First-principles data

formula	space group	functional	remark	E_f [eV atom⁻¹]	measured
Re2MoS5Te	P3m1, trigonal	HSE06+D3(BJ)	doubtful: it includes the strain energy of another functional's geometry	-0.47	-
CrNiP	P-62m, hexagonal	HSE06	-	-0.64	-
RbAgBr2	R-3m, rhombohedral	r2SCAN+D4	doubtful: it includes the strain energy of another functional's geometry	-1.29	-
A15 Mo3Ga	Pm-3n	LDA	-	-0.22	formation enthalpy = -66.4 kJ/mol, or -0.172 eV/atom (powder, high-temperature direct synthesis calorimetry)
IrRu3	Imm2, orthorhombic	RPA@r2SCAN	-	-0.05	-
NaBr3	P-1	HSE06	-	-0.89	-
Ba2Zn2SiIn	P-6m2, hexagonal	HSE06	-	-0.35	-
Sr3CaMg2Se6	C2	PBEsol	-	-1.74	-
CaYTiPt2	I-4m2, tetragonal	PBEsol	-	-0.73	-
CsCuCdTe2	Cmme, orthorhombic	PBEsol	-	-0.47	-
SrGa2H6	R3m, rhombohedral	r2SCAN+D3(BJ)	-	-0.09	-
ZrIn2Ga	P4/mmm	TPSS	doubtful: it includes the strain energy of another functional's geometry	-0.31	-